1. PbICl in Pnma: r²SCAN+rVV10 computed least direct gap 3.20 eV, computed band gap with spin-orbit coupling 2.35 eV
2. Ba4LaIr3O12 in C2/m: r2SCAN meta-GGA computed least direct gap 0.17 eV
3. MgCoCr4O8 in I-4m2: r²SCAN+U computed least direct gap 3.05 eV
4. SrS3 in Aea2: r²SCAN+rVV10 computed least direct gap 1.25 eV
5. Sr2Hf7O16 in R-3: r2SCAN meta-GGA computed least direct gap 5.28 eV, computed band gap with spin-orbit coupling 5.01 eV
6. SrAu2GeSe2S2 in C2: r²SCAN+rVV10 computed least direct gap 1.09 eV, computed band gap with spin-orbit coupling 0.93 eV
7. ZnMnCr4Te8 in F-43m: r²SCAN+rVV10 computed least direct gap 0.65 eV, computed band gap with spin-orbit coupling 0.00 eV
8. ZnBeTe2 in Pmn21: r²SCAN+rVV10 computed least direct gap 2.20 eV, computed band gap with spin-orbit coupling 1.95 eV
9. BiPO4 in P21/m: r2SCAN meta-GGA computed least direct gap 4.79 eV, computed band gap with spin-orbit coupling 3.89 eV; vs observed: optical gap 4.2 eV (from a Tauc plot for an indirect gap, at an unstated temperature, by diffuse reflectance, on a powder)
10. HgGeSe in P3m1: r²SCAN+rVV10 computed least direct gap 1.18 eV, computed band gap with spin-orbit coupling 0.06 eV
11. HfO(SO4) in Pnma: r2SCAN meta-GGA computed least direct gap 4.82 eV, computed band gap with spin-orbit coupling 4.75 eV
12. NdNbO4 in C2/c: r2SCAN meta-GGA (remark: 4f levels left out) computed least direct gap 4.30 eV
13. Pb5I2F8 in R3m: r²SCAN+rVV10 computed least direct gap 3.67 eV, computed band gap with spin-orbit coupling 2.45 eV
14. ordered Ba0.2Ca0.8Se in C2/m: r²SCAN+rVV10 computed least direct gap 2.88 eV
15. AuAlTe2 in Ibam: r²SCAN+rVV10 computed least direct gap 1.08 eV, computed band gap with spin-orbit coupling 1.00 eV
16. K2NaFeO3 in Cmme: r²SCAN+U computed least direct gap 3.11 eV
17. Sr3WN4 in Pmn21: r2SCAN meta-GGA computed least direct gap 2.62 eV, computed band gap with spin-orbit coupling 2.47 eV
18. Bi2Ge3Te6 in R-3m: r²SCAN+rVV10 computed least direct gap 0.66 eV, computed band gap with spin-orbit coupling 0.06 eV; vs observed: band gap 0.24 eV (0 K, intrinsic conductivity against temperature)
19. Ag3CrO4F in P-43m: r2SCAN meta-GGA computed least direct gap 1.75 eV
20. SrMgSbF in P4/nmm: r2SCAN meta-GGA computed least direct gap 1.56 eV, computed band gap with spin-orbit coupling 1.37 eV
21. ZnS in P3m1: r2SCAN meta-GGA computed least direct gap 2.74 eV; vs observed: ZnS (sphalerite, F-43m): band gap 3.6 eV
22. Cu3TaTe2S2 in Cmm2: r2SCAN meta-GGA computed least direct gap 1.85 eV, computed band gap with spin-orbit coupling 1.34 eV
23. beta-Mg2P2O7 in C2/m: r2SCAN meta-GGA computed least direct gap 6.58 eV
24. RbCuF3 in I4/mcm: r2SCAN meta-GGA computed least direct gap 1.65 eV
25. CsGeI3 in R3m: r²SCAN+rVV10 computed least direct gap 0.83 eV, computed band gap with spin-orbit coupling 0.73 eV; vs observed: band gap 1.6 eV, band gap 1.53 eV
26. Li8PbO6 in R-3: r2SCAN meta-GGA computed least direct gap 3.24 eV, computed band gap with spin-orbit coupling 3.12 eV
27. gamma-MnS: r2SCAN meta-GGA computed least direct gap 2.53 eV
28. Sc3TaO7 in C2221: r2SCAN meta-GGA computed least direct gap 4.10 eV, computed band gap with spin-orbit coupling 3.94 eV
29. Ba3Fe3NbSi2O14 in P321: r²SCAN+U computed least direct gap 3.13 eV
30. YScWO6 in P-31c: r2SCAN meta-GGA computed least direct gap 3.77 eV, computed band gap with spin-orbit coupling 3.65 eV
31. K2NiF4-type Rb2NiF4: r²SCAN+U computed least direct gap 5.20 eV
32. Sr3AlHO4 in I4/mcm: r2SCAN meta-GGA computed least direct gap 5.20 eV